RaB2SnO6 (R-3), point defect N_O, 1 in every 18 substituted | HSE | calculated largest spacing between adjacent energy levels near the Fermi level: 3.312 eV | calculated E_gap (HOMO-LUMO): 3.312 eV | M_tot per cell: 1 μB | largest atomic spin magnetic moment: 0.507 μB
clinopyroxene magnesium metagermanate (C2/c), point defect B_Ge, 25% B doping | HSE | calculated largest spacing between adjacent energy levels near the Fermi level: 2.550 eV | calculated E_gap (HOMO-LUMO): 2.534 eV | M_tot per cell: 1 μB | largest atomic spin magnetic moment: 0.676 μB; vs measured: undoped MgGeO3 (Pbca): optical gap = 5.68 eV (polycrystal, 295 K, diffuse reflectance)
Y2Sc3InN6 (Pm), point defect In_Sc⁰ (site 2 of 3), simulation box of 24 atoms | HSE | calculated largest spacing between adjacent energy levels near the Fermi level: 1.840 eV | calculated E_gap (HOMO-LUMO): 1.840 eV
CdInSbTe (R3m), point defect Bi_Sb, 1 in every 7 substituted | HSE | calculated largest spacing between adjacent energy levels near the Fermi level: 0.564 eV | calculated E_gap (HOMO-LUMO): 0.564 eV
ZnFePO5 (P-1) | HISS | calculated largest spacing between adjacent energy levels near the Fermi level: 4.461 eV | calculated E_gap (HOMO-LUMO): 4.461 eV | largest atomic spin magnetic moment: 4.172 μB
In2Sb4Se4Te5, Ge substituting for Sb (site 3 of 4) in a sheet, 25% Ge | GGA-PBEsol | calculated largest spacing between adjacent energy levels near the Fermi level: 0.321 eV | calculated E_gap (HOMO-LUMO): 0.000 eV
InGaZnO4 (IGZO) (R3m) | vdW-DF-C09 | calculated largest spacing between adjacent energy levels near the Fermi level: 1.253 eV | calculated E_gap (HOMO-LUMO): 1.253 eV; vs measured: InGaZnO4 (R-3m): band gap = 3.5 eV (single crystal)
Cd4S3Te (Cm), point defect Cl_Te, 1 in every 4 substituted | HSE | calculated largest spacing between adjacent energy levels near the Fermi level: 0.967 eV | calculated E_gap (HOMO-LUMO): 0.000 eV
alpha-antimony telluride, point defect Y_Sb, 1 in every 14 substituted | LDA | calculated largest spacing between adjacent energy levels near the Fermi level: 0.419 eV | calculated E_gap (HOMO-LUMO): 0.419 eV; vs measured: undoped Sb2Te3 (R-3m): band gap = 0.3 eV (300 K)
Pb2CdSeTe2 (P3m1), point defect Vac_Te⁰ (next to 3 Cd and 3 Pb), simulation box of 24 atoms | HSE | calculated largest spacing between adjacent energy levels near the Fermi level: 0.543 eV | calculated E_gap (HOMO-LUMO): 0.207 eV
Cd2ZnSe3 (Imm2), point defect Ga_Cd, 1 in every 10 substituted | HSE | calculated largest spacing between adjacent energy levels near the Fermi level: 1.474 eV | calculated E_gap (HOMO-LUMO): 0.000 eV; vs measured: undoped Cd2ZnSe3 (alloy, P63mc): band gap = 1.99 eV (295 K, photoluminescence)
BaCaZnS3 (Cmcm) | HSE06+SOC | calculated largest spacing between adjacent energy levels near the Fermi level: 3.140 eV | calculated E_gap (HOMO-LUMO): 3.140 eV